Simulation summary

When neutral Sn on the Pb site (Sn_Pb) (site 1 of 4) in Pb5Sn3S8 (space group No. 25) (32-atom supercell, referenced to the pure elements) is calculated with rSCAN, the formation energy E_f is 0.56 eV.

We ran DFT-r2SCAN on Hf2Nb2CoNiGe4 (space group No. 8) and found that its crystallographic density D_x is 10.11 g/cc, its average distance from each atom to its closest neighbor is 2.444 Å, its a-axis lattice constant is 9.552 Å, its unit-cell edge length b is 3.920 Å, its c-axis lattice parameter is 9.430 Å and its lattice parameter β (conventional cell) is 117.7 °.

We ran DFT-PBEsol on Ca2AgAu3Si2S8 (space group No. 3) (remark: doubtful: the cell and its end members may not have kept one structure) and found that its ΔH_mix relative to CaAu2SiS4 (I222) and CaAg2SiS4 (I222) is 7.540 meV per atom.

We ran DFT-HSE06 on a (10-10) slab of La3Pd2CuIn3 (space group No. 189) (thickness t = 19.7 Å) and found that its vacuum work function is 2.66 eV.

We ran MACE-MPA-0 (machine-learned potential) on a neutral Sc-site vacancy (V_Sc) in Sc2Rh6B (space group No. 225) (36-atom supercell, referenced to the pure elements) and found that its formation energy E_f is 5.44 eV.

We ran PET-MAD-S 1.6 (machine-learned potential) on AgBiF4 (space group No. 123) (remark: without LO-TO splitting) and found that its highest-frequency Γ mode without LO–TO splitting is 376 cm-1.

We ran DFT-PBEsol on Co (space group No. 191) and found that its cell volume per atom is 10.6 Å3/atom. Measurements on Co (Fm-3m) find a volume of 11.13 Å³/atom (diffraction).

When the (100) surface of SrRuGe3 (space group I4mm) (13.3 Å film) is calculated with DFT-r2SCAN, the density of states within about 0.2 eV of the Fermi energy is 0.538 states/eV per atom.

When CuC4N2H4Cl2 (space group No. 12) is calculated with HSE06+D3, the cell volume per atom is 11.7 Å3/atom. In the lab, it shows a volume of 11.66 Å³/atom (293 K, diffraction).

When neutral interstitial O (O_i) in ordered Sn0.2Ge0.8S0.2Se0.8 (space group No. 8) (30-atom supercell, referenced to the pure elements) is calculated with DFT (LDA) (remark: doubtful: it includes the strain energy of another functional's geometry), the formation energy E_f is -1.23 eV.

When a (100) slab of α-TiAu (thickness t = 9.9 Å) is calculated with DFT-HSE06, the vacuum work function is 3.64 eV.

When a (110) slab of YScAgCu (space group No. 216) (thickness t = 4.8 Å) is calculated with DFT-r2SCAN, the γ_surf is 1.10 J/m2.

When a neutral N-site vacancy (v_N) (next to 1 S and 1 V) in VS2N3Cl2 (space group No. 2) (32-atom supercell, referenced to the pure elements) is calculated with rVV10, the formation energy E_f is -0.13 eV.

We ran DFT-PBEsol on a neutral O-site vacancy (V_O) (next to 1 Ir) in Ba3CaIr2O9 (space group No. 164) (30-atom supercell, referenced to the pure elements) (remark: doubtful) and found that its formation energy E_f is 3.20 eV.

We ran DFT-PBEsol on a (0001) slab of Hf3ZrIn3 (space group No. 176) (thickness t = 12.5 Å) and found that its vacuum work function is 4.22 eV.

When a (110) slab of Ba3Sc2Bi4 (space group No. 12) (thickness t = 13.8 Å) is calculated with r2SCAN+SOC (remark: doubtful: it includes the strain energy of another functional's geometry), the γ_surf is 0.53 J/m2.